Simulation summary

Crystal	Space group	System	Theory	Remark	Work function [eV]	measured
cubic Ag1 S2(001) surface	Pa-3, cubic	6.1 Å thick	HISS+SOC	-	5.89	-
orthorhombic Mo1 Rh2(001) surface	Pnma, orthorhombic	12.3 Å thick	HISS	-	4.29	-
hexagonal Co6 Hf1 Si6(10-11) surface	P6/mmm, hexagonal	3.7 Å thick	HSE	-	4.79	-
tetragonal Co4 Ta1 Ti5(110) surface	P4/mmm, tetragonal	6.3 Å thick	GGA-PBEsol	-	4.21	-
monoclinic Cu1 Mn1 Sr1 Te3(010) surface	P2_1/m, monoclinic	8.3 Å thick	GGA-PBEsol	-	4.12	-
orthorhombic La2 Pd1 Rh2(100) surface	Immm, orthorhombic	6.9 Å thick	vdW-DF2	-	3.61	-
Al1 La3 Zn2	-	(110) surface slab, approximately 13 Å thick	HSE	-	3.07	-
Rh3 Ta1	-	(111) surface slab, approximately 11 Å thick	HSE	-	4.85	-
CaSc4Ni5	P4/mmm	(110) surface, 4.5 Å film	GGA-PBEsol	-	3.06	-
orthorhombic Co1 Fe1 Ni4(110) surface	Pmm2, orthorhombic	8.0 Å thick	GGA-PBEsol	-	5.17	-
IrPdSi2	Pmc21	(010) surface, 12.1 Å film	HSEsol	doubtful	4.42	-
In2AuCoSb2	-	(11-20) film, about 9 Å thick (on the ordered crystal's own axes), with Ag for the outermost In	GGA-PBEsol	-	4.65	-
cubic ordered Ba0.5Sr0.5(311) surface	Fd-3m, cubic	11.5 Å thick	r²SCAN	-	2.40	-
C1 Nb2 Se2	-	N incorporated on the C sublattice in a sheet, 1 out of 9	HSE	doubtful: the cells may differ in a second way, such as a distortion that only some of them made, so their differences needn't come from the stated change	5.08	-
Ni3InAl2	-	(110) film, about 8 Å thick (on the ordered crystal's own axes), with Si for the outermost Al	r²SCAN	-	4.82	-
Al1 Au2 Ca1 Ga1	-	(100) surface slab, thickness ≈ 8 Å, Mg substituted for the outermost Al	HSE	-	3.58	-
orthorhombic As2 In1 Sr2(100) surface	Cmc2_1, orthorhombic	4.3 Å thick	GGA-PBEsol	-	3.46	-
ZnInSn	F-43m	(110) surface, 9.3 Å film	r2SCAN+rVV10	-	4.21	-
Al1 Mg1 Y1	-	(10-10) surface slab, thickness ≈ 9 Å, Lu substituted for the outermost Y	HSE	-	3.81	-
orthorhombic Al1 La2 Si1(010) surface	Pmc2_1, orthorhombic	12.1 Å thick	HISS+SOC	-	3.40	-
tetragonal Pt3 Ti1(100) surface	I4/mmm, tetragonal	5.8 Å thick	GGA-PBEsol	-	4.85	Pt3 Ti1 (Pm-3m): work function 5.02 eV (single crystal, (111) face, ultraviolet photoelectron spectroscopy)
Heusler MgNi2In(110) surface	-	8.6 Å thick	r²SCAN	-	4.30	-
tetragonal Hf1 Mo1 O4(110) surface	I4_1/amd, tetragonal	5.3 Å thick	GGA-PBEsol	doubtful	3.50	-
hexagonal Pd1 Sn1(10-10) surface	P6_3/mmc, hexagonal	3.5 Å thick	r²SCAN	-	4.51	-